DFT results

According to PBEsol, Pb2SnHgTe4 [P4/mmm] (+4.5% biaxial strain in the (110) plane) has a calculated VBM–CBM gap of 0.00 eV. At the PBE level, K1 Lu1 S2 [R-3m, no. 166] (0.5 GPa) shows a lattice parameter a of 3.963 Å, a c of 21.97 Å, a D_calc of 4.637 g cm⁻³, a mean nearest-neighbor separation of 2.830 Å, a min. Lu–1NN distance of 2.715 Å and a maximum first-shell bond length around lutetium of 2.715 Å. As measured, K1 Lu1 S2 (R-3m) at ambient pressure has a = 3.949 Å (X-ray diffraction). At the PBE level, Al1 Ga1 In2 N4 [I-42m, no. 121] shows an energy per atom referenced to the I-4 atomic arrangement of 32.66 meV per atom. According to PBE, LaSe [Fm-3m] (on the lattice of LaTe) has a mean nearest-neighbor separation of 3.242 Å and a Se-site bond length averaged over the 6 nearest neighbours of 3.242 Å. At the MACE-MPA-0+D3(BJ) (machine-learned potential) level, LaLuO3 [P3m1] (remark: without LO-TO splitting) shows a maximum zone-center phonon frequency (no LO-TO splitting) of 515 1/cm. At the GFN1-xTB (tight binding) level, SnGe9 [Imm2] (remark: without LO-TO splitting) shows a maximum zone-center phonon frequency (no LO-TO splitting) of 238 1/cm. At the MACE-MPA-0+D3(BJ) (machine-learned potential) level, Ga2 In6 Se5 Te3 [Pm, no. 6] ((001) biaxial strain, ε = +2%) shows an average volume per atom of 31.3 A^3/atom. At the PBEsol level, Ge1 Ni1 Si1 [F-43m, no. 216] (in the CoNiSi lattice) shows a magnetic moment of 0.00 μB/atom. According to HSE03, Ge3 P4 [P63/m, no. 176] (remark: doubtful: the step to a band edge, which was taken from another method's bands, may not hold here) has a calculated VBM–CBM gap of 0.00 eV. According to MS2, hcp Co [P63/mmc] has a density of states within about 0.2 eV of the Fermi energy of 0.821 states/eV per atom, a near-EF spin polarization of -66.94 % and a highest spin moment of any atom of 1.776 μ_B. Measurements on it find an ordered moment of 1.71 μB (powder, for Co). According to PBE, Mo2 N3 Zr1 [P-3m1, no. 164] ((0001) biaxial strain, ε = -1%) has a density of states within about 0.4 eV of the Fermi energy of 0.543 states/eV per atom, an E(ε) − E(0) of 3.925 meV per atom and an average in-plane stress (σxx + σyy)/2 (tensile > 0) of -5.879 GPa. According to rigid-ion Morse (force field), Ba3ZrTi2O9 [Pmm2] (remark: doubtful) has an average volume per atom of 13.5 A^3/atom. At the r²SCAN level, Cu2PbO2 [C2/c] (-2.25% biaxial strain in the (010) plane, other dimensions held) shows a mean nearest-neighbor separation of 1.922 Å, a min. Pb–1NN distance of 2.264 Å and a maximum first-shell bond length around lead of 2.443 Å. According to PBEsol, W2AlN3 [Immm] (at 16 GPa) has a calculated VBM–CBM gap of 0.00 eV. According to r2SCAN+rVV10, Al3 Pt1 Ru4 Ti2 [R3m, no. 160] has a density of states within about 0.2 eV of the Fermi energy of 0.328 states/eV per atom. At the HSE06@PBE level, rhombohedral CsGeBr3 [R3m, no. 160] (strained +2.25% in shear between [0001] and [11-20]) shows a calculated direct band gap of 0.960 eV. According to rev-vdW-DF2, H1 Pb1 Sb1 Sn1 [Amm2, no. 38] has a calculated VBM–CBM gap of 0.00 eV. According to r2SCAN+D3(BJ), Al4 S1 Se1 Te2 [P3m1, no. 156] has an average volume per atom of 27.1 A^3/atom. According to GFN1-xTB (tight binding), C4 Si3 Sn1 [P-43m, no. 215] ((111) biaxial strain, ε = +0.5%) has an average volume per atom of 11.8 A^3/atom. According to PET-OMat-S (machine-learned potential), Al1 As4 In6 Sb3 [R3m, no. 160] ((0001) biaxial strain, ε = +1%) has an average volume per atom of 32.1 A^3/atom. At the rev-vdW-DF2 level, Br2 Hg1 [P42/nmc, no. 137] ((001) biaxial strain, ε = -3%) shows an average volume per atom of 32.7 A^3/atom. Experiment gives unstrained Br2 Hg1 (Cmc21) a volume of 32.73 Å³/atom (diffraction). At the PBEsol level, Mo3 Nb1 O8 [Cmmm, no. 65] shows a density of states within about 0.4 eV of the Fermi energy of 0.340 states/eV per atom. At the PBE level, LiNbO3-type ZnTiO3 (uniaxially strained by +0.5% along [1-100]) shows a direction-averaged hole mass mh (harmonic mean) of 1.990 m_e, an E(ε) − E(0) of 0.139 meV per atom and a uniaxial stress (tension positive) of 0.964 GPa. At the PBEsol level, Fe2 Mn1 Ni5 Pt4 [P4mm, no. 99] (uniaxially strained by +3% along [001], zero transverse strain) shows a calculated VBM–CBM gap of 0.00 eV.